Simulation summary

BaLi2GeSTeSe2 (space group Cm); AM05; hole mass (harmonic mean over directions) 0.699 m_e
Mg4Rh2CoAu (space group R-3m); PBEsol+SOC; density of states within about 0.2 eV of the Fermi level 0.646 states/eV per atom; largest spin moment on one atom 0.822 μB; largest orbital moment on one atom, in size 0.103 μB
Hf2N2BrI (space group Pmm2); PET-OMAD-S+D3(BJ) (machine-learned potential) (remark: without LO-TO splitting); highest zone-center phonon 676 cm⁻¹
Cu3Ni3Ti2 (space group R32); MACE-MPA-0 (machine-learned potential); formation energy -0.2 eV per atom
AlGa4Co5 (space group P4/mmm), uniaxial [110] strain of +0.75%; r2SCAN+rVV10; energy relative to the unstrained cell 0.612 meV/atom; uniaxial stress, positive in tension 2.118 GPa
Sn3HfS7Te (space group P3m1); HSE06 hybrid DFT; calculated band gap 0.0 eV
BaLaTi2O6 (space group P4/mmm), at 5 GPa; SCAN; density of states within about 0.2 eV of the Fermi level 0.263 states/eV per atom
PbHgZn2Te4 (space group P3m1); GGA-PBEsol; calculated band gap 0.6 eV
Ca3Al3Si2NbO14 (space group P321); MACE-MPA-0 (machine-learned potential); elastic constant C44 39.65 GPa; Poisson's ratio (Hill average) 0.319; longitudinal speed of sound in a polycrystal 6.847 km/s; transverse speed of sound in a polycrystal 3.533 km/s; elastic Debye temperature 509.4 K
Ag2Ca (space group Imma), under biaxial strain of -1% in the (001) plane; r2SCAN meta-GGA (remark: doubtful: the k-mesh, or the interpolation on it, may be too coarse); density of states within about 0.2 eV of the Fermi level 0.356 states/eV per atom
KLaSn2O6 (space group P4/mmm), +2.4% uniaxial strain along [100], other dimensions held; r2SCAN meta-GGA; calculated smallest direct gap 2.552 eV
Ni2MgO3 (space group Cmmm); optB88-vdW (remark: doubtful: it includes the strain energy of another functional's geometry); formation energy -1.4 eV per atom
post-perovskite MgGeO3, under biaxial strain of +1% in the (001) plane, other dimensions fixed; HSE06 hybrid DFT; calculated smallest direct gap 4.506 eV; vs measured: unstrained MgGeO3 (Pbca): optical gap 5.68 eV (polycrystal, 295 K, diffuse reflectance)
Ni8Fe2Mn (space group C2/m); MEAM (force field); bulk modulus 179 GPa
InGa3PSb3 (space group Amm2), +3% biaxial strain in the (100) plane, other dimensions held; TASK; calculated band gap 0.2 eV
Mo2Ti2Nb3 (space group R-3m); optB88-vdW; calculated band gap 0.0 eV